Formula, Symmetry, Case, experiment, Theory, Remark, Result
CdHgTe2, "P3m1, #156", "substitutional Zn on the Hg site (Zn_Hg) (site 2 of 2), 1 out of 8", -, DFT-HSE06, -, calculated widest DOS gap near the Fermi level E_F 0.733 eV; calculated energy of the lowest unoccupied state relative to the highest occupied state 0.733 eV
α-Zn3V2O8, -, "substitutional Sn on the vanadium site (Sn_V), 1 out of 4", "undoped Zn3V2O8 (Cmce): band gap = 2.96 eV (powder, UV-vis absorption edge with integrating sphere)", DD-r2SCANH, -, calculated widest DOS gap near the Fermi level E_F 3.666 eV; calculated energy of the lowest unoccupied state relative to the highest occupied state 0.908 eV; total spin magnetic moment of the cell 1 μ_B; max. atomic spin moment m_s 0.282 μ_B
CdZn3S3Se, "Pmm2, #25", -, -, r2SCAN+D3(BJ), -, calculated widest DOS gap near the Fermi level E_F 2.022 eV; calculated energy of the lowest unoccupied state relative to the highest occupied state 2.022 eV
wurtzite CdSe, -, "substitutional vanadium on the Cd site, 1 out of 18", "undoped CdSe (hexagonal, P63mc): band gap = 1.8 eV", DD-RSH-CAM, doubtful, calculated widest DOS gap near the Fermi level E_F 1.451 eV
MgCu2SiS4, Pmn21, "Se substituting for Si, 1 in 4", "undoped MgCu2SiS4 (Pmn21): band gap = 3.2 eV (powder, UV/Vis/NIR diffuse reflectance)", DFT-HSE06, -, calculated widest DOS gap near the Fermi level E_F 1.587 eV; calculated energy of the lowest unoccupied state relative to the highest occupied state 1.587 eV
palmierite-type Ba3Nb2O8, -, "substitutional Na on the Nb site (Na_Nb), 1 out of 4", -, BEEF-vdW, -, calculated widest DOS gap near the Fermi level E_F 2.589 eV; calculated energy of the lowest unoccupied state relative to the highest occupied state 0.000 eV
3R-LaCuO2, -, "substitutional Bi on the Cu site (Bi_Cu), 1 out of 8", -, DD-RSH-CAM, "doubtful: the run may have ended in a false, metastable or unconverged electronic or spin state", calculated widest DOS gap near the Fermi level E_F 0.709 eV; calculated energy of the lowest unoccupied state relative to the highest occupied state 0.709 eV
fergusonite GdNbO4, -, "substitutional vanadium on the Nb site, 1 out of 4", "undoped GdNbO4 (monoclinic fergusonite, C2/c): band gap = 4.93 eV (powder, UV-vis diffuse reflectance)", DD-RSH-CAM, -, calculated widest DOS gap near the Fermi level E_F 5.692 eV; calculated energy of the lowest unoccupied state relative to the highest occupied state 5.692 eV; total spin magnetic moment of the cell 28 μ_B; max. atomic spin moment m_s 6.920 μ_B